Cl1 Mo1 O4 Tm1 in C2/m by hybrid DFT (HSE06) (remark: 4f levels left out) => calculated bandgap 3.73 eV
wurtzite BeTe in P63mc by HSE06 with spin-orbit coupling => calculated bandgap 2.58 eV [lab value: BeTe (F-43m): band gap = 2.8 eV (indirect)]
Cs2 Ge2 O3 in I213 by hybrid DFT (HSE06) => calculated bandgap 2.43 eV
scheelite-type YVO4 in I41/a by r2SCAN+U => calculated bandgap 3.22 eV [lab value: YVO4 (I41/amd): band gap = 3.7 eV (host lattice of activated phosphor)]
Bi4 O12 Si3 in I-43d by hybrid DFT (HSE06) => calculated bandgap 5.38 eV [lab value: optical gap = 4.35 eV (single crystal, transmission cut-off wavelength)]
Sb2 Sn3 Te3 in R3m by hybrid DFT (HSE06) (remark: without spin-orbit coupling) => calculated bandgap 0.20 eV
Cs6Na3Cl2 in P4/mbm by hybrid DFT (HSE06) => calculated bandgap 0.00 eV
nitratine (NaNO3) in R-3c by hybrid DFT (HSE06) => calculated bandgap 5.18 eV
CaPbCdF6 in P4/nmm by G0W0 with spin-orbit coupling => calculated bandgap 5.71 eV
Cl4 Nb1 in I4/mmm by r2SCAN+rVV10 => calculated bandgap 1.08 eV
Ga1 S2 in P-1 by hybrid DFT (HSE06) => calculated bandgap 2.17 eV
SrMgBe4N4 in P4cc by hybrid DFT (HSE06) => calculated bandgap 3.15 eV
KLaO in P4/nmm by DFT (r2SCAN) => calculated bandgap 0.00 eV
Mg5TeSe2S2 in I-4m2 by hybrid DFT (HSE06) => calculated bandgap 2.58 eV
H1 Hf4 O10 Sc1 in Pca21 by hybrid DFT (HSE06) => calculated bandgap 5.59 eV
Mg3 N7 Ta3 in R3 by hybrid DFT (HSE06) => calculated bandgap 2.67 eV
Cu1 Ga1 Mo8 N32 Zn22 in Cm by r2SCANh => calculated bandgap 2.31 eV
Al25 N27 Y2 in P3m1 by hybrid DFT (HSE06) => calculated bandgap 0.82 eV
Bi1 Cl4 Fe1 in P4/nnc by r2SCANh => calculated bandgap 2.43 eV
Al5 Au18 Be10 Cu2 Ir10 in I4/m by DFT (r2SCAN) => calculated bandgap 0.00 eV
Al6 As4 Mg1 Se4 in I-42m by hybrid DFT (HSE06) => calculated bandgap 2.53 eV
MgAl2GeP4 in I-4 by DFT (r2SCAN) => calculated bandgap 1.51 eV
Ba2 C4 K1 N8 Y1 in P422 by DFT (r2SCAN) => calculated bandgap 2.37 eV
Cu2MoO4 in R-3 by r2SCAN+U => calculated bandgap 1.43 eV
As1 Hf16 Li32 N31 in P3m1 by hybrid DFT (HSE06) => calculated bandgap 2.48 eV
Ca6Zr7Ti(BO3)14 in R-3 by hybrid DFT (HSE06) => calculated bandgap 2.05 eV
Ca2 Mg9 Rh4 in I4/mmm by DFT (r2SCAN) => calculated bandgap 0.00 eV
Hf2 N3 Y1 in P-3m1 by hybrid DFT (HSE06) => calculated bandgap 0.00 eV
inverse perovskite Sr3SnO by r2SCAN+rVV10 (remark: without spin-orbit coupling) => calculated bandgap 0.00 eV
Ba1 Cu1 Na1 O5 Sc2 Sr2 Te2 in Cmme by hybrid DFT (HSE06) => calculated bandgap 2.92 eV
LaB9 in P-3m1 by hybrid DFT (HSE06) => calculated bandgap 0.00 eV
ordered InSb0.5As0.5 in P212121 by hybrid DFT (HSE06) => calculated bandgap 0.48 eV [lab value: InSb0.5As0.5 (alloy, zinc blende, F-43m): band gap = 0.11 eV (film, 5 K, magneto-infrared transmission)]